Formula & Space group & System & Method & Remark & Result & experiment \\
\hline
V$_{2}$ZrN$_{3}$ & R32, no. 155 & - & MACE-MPA-0 (machine-learned potential) & - & ΔH$_{f}$ -1.18 eV per atom & - \\
CsKPbF6 & P312 & - & PBEsol & - & cell volume per atom 23.6 A^3/atom & - \\
Ti$_{4}$BN$_{3}$ & Pm$\bar{3}$m, no. 221 & on the lattice of Hf4BN3 & HSE06 & - & calculated E$_{gap}$ 0.00 eV & - \\
VTe$_{2}$ & P$\bar{6}$m2, no. 187 & on the lattice of MoTe2 & PBEsol+DMFT & - & maximum long-time d-shell magnetic moment in the paramagnetic phase 0.778 μB; largest instantaneous d-shell moment m$_{inst}$ 2.005 μB; quasi-particle mass in units of the bare band mass 1.798 & - \\
BaPtZn2Sn & I4mm & - & r2SCAN & - & cell volume per atom 23.3 A^3/atom & - \\
SnCu$_{2}$Ti & P4/mmm, no. 123 & on the lattice of TiCu2Ge & PBEsol & - & resistivity ρ at 300 K 17.3 uOhm cm & - \\
CuAuZn$_{2}$ & P4/mmm, no. 123 & - & HSE06 & - & electronic density of states near the Fermi level (within about 0.2 eV) 0.199 states/eV per atom; Fermi-surface average of v$_{F}$ 14.64 10⁵ m/s & - \\
Al5N4Sb & I-4m2 & - & r2SCAN-L & - & cell volume per atom 13.5 A^3/atom & - \\
CuRh$_{2}$Nb & P4/mmm, no. 123 & - & PET-OMat-S (machine-learned potential) & - & ΔH$_{f}$ -0.34 eV per atom & - \\
AlGaNAs & R3m, no. 160 & +2.4% shear strain between [0001] and [11-20] & PBEsol & - & electronic density of states near the Fermi level (within about 0.2 eV) 0.161 states/eV per atom; Fermi-surface average of v$_{F}$ 5.200 10⁵ m/s; direction-averaged ω$_{p}$ 2.967 eV; ρ × λ (directional average) 32.37 10⁻¹⁶ Ω m²; strain energy 1.063 meV per atom; τ 0.889 GPa & - \\
Lu$_{2}$C$_{3}$N$_{6}$ & R$\bar{3}$c, no. 167 & - & r2SCAN & without LO-TO splitting & highest Γ-point phonon frequency 2275 1/cm & highest zone-centre phonon 2080 cm⁻¹ (infrared) \\
BaLiSF & P4/nmm, no. 129 & - & r2SCAN & without LO-TO splitting & highest Γ-point phonon frequency 441 1/cm & - \\
ordered Hg$_{0.5}$Zn$_{0.5}$Te & I$\bar{4}$2d, no. 122 & at 1.5 GPa & Stillinger-Weber (force field) & - & cell volume per atom 30.0 A^3/atom & - \\
2H delafossite AlAgO$_{2}$ & - & +1.5% biaxial strain in the (11-20) plane, other dimensions held & r2SCAN+D3(BJ) & - & lowest Γ-point phonon frequency excluding acoustic modes (imaginary reported as negative) 54.22 1/cm; ⟨ε$_{∞}$⟩ 5.343; isotropically averaged refractive index n(λ → ∞) 2.312 & - \\
VNa$_{2}$KO$_{4}$ & I$\bar{4}$2m, no. 121 & at 2.5 GPa & r2SCAN & - & cell volume per atom 14.2 A^3/atom & - \\
zinc-blende CdSe & F-43m & +1.2% biaxial strain in the (110) plane & r2SCAN & - & cell volume per atom 29.3 A^3/atom & unstrained CdSe (P63mc): volume 28.05 Å³/atom (diffraction) \\
CdCa$_{2}$NSb & P4/mmm, no. 123 & on the lattice of Ca2ZnNSb & HSE06 & without LO-TO splitting & highest Γ-point phonon frequency 792 1/cm & - \\
CrGa & Cmcm & - & PBEsol & - & net magnetization 0.41 μB/atom & - \\
tetragonal zircon VBiO$_{4}$ & I4$_{1}$/amd, no. 141 & - & r2SCAN & - & ΔH$_{f}$ -2.12 eV per atom & - \\
Cu2PS4 & I-42m & -1.2% biaxial strain in the (001) plane & HSE06 & doubtful: it relaxed to a cell whose proportions differ from the given one's by over 8% & cell volume per atom 19.8 A^3/atom & - \\
BaNbSbO6 & Cm & - & r2SCAN & - & calculated E$_{gap}$ 3.50 eV & - \\
NiZnScMg & F$\bar{4}$3m, no. 216 & - & HISS & - & electronic density of states near the Fermi level (within about 0.2 eV) 0.459 states/eV per atom; Fermi-surface average of v$_{F}$ 7.255 10⁵ m/s; VRH shear modulus G 42.69 GPa; Young's modulus (Voigt–Reuss–Hill average) 110.0 GPa; elastic tensor component C$_{11}$ 123.3 GPa; elastic tensor component C$_{12}$ 67.94 GPa & - \\
Ca4Cu & Pm-3m & - & PBEsol & - & cell volume per atom 35.4 A^3/atom & - \\
Ga2SeS & R3m & - & r2SCAN0 & - & calculated E$_{gap}$ 2.89 eV & - \\
CoNi3Pd2 & P3m1 & - & r2SCAN & - & net magnetization 0.78 μB/atom & - \\
SrHfAu2 & P4/mmm & - & OFR2 & - & cell volume per atom 22.5 A^3/atom & - \\
TiFeCoSi & F-43m & +1.5% biaxial strain in the (001) plane & MACE-MPA-0 (machine-learned potential) & - & cell volume per atom 11.6 A^3/atom & - \\
Ti$_{2}$HfSiO$_{8}$ & Imm2, no. 44 & on the lattice of HfTi2GeO8 & DSH & - & calculated E$_{gap}$ 4.12 eV & - \\
K2NaAg3Sb2 & R-3m & - & r2SCAN & without LO-TO splitting & highest Γ-point phonon frequency 200 1/cm & - \\
Au6AgPd & Cmmm & - & PET-MAD-S 1.6 (machine-learned potential) & - & lowest Γ-point phonon frequency excluding acoustic modes (imaginary reported as negative) 57.54 1/cm & - \\
PbGaNaO$_{4}$ & I$\bar{4}$, no. 82 & - & MS0 & - & effective mass of electrons 0.45 m_0 & - \\
Rb$_{2}$GeF$_{4}$Br$_{2}$ & I4/mmm, no. 139 & +1.5% biaxial strain in the (100) plane & r2SCAN & - & lowest Γ-point phonon frequency excluding acoustic modes (imaginary reported as negative) 36.83 1/cm; ⟨ε$_{∞}$⟩ 2.233; isotropically averaged refractive index n(λ → ∞) 1.494 & - \\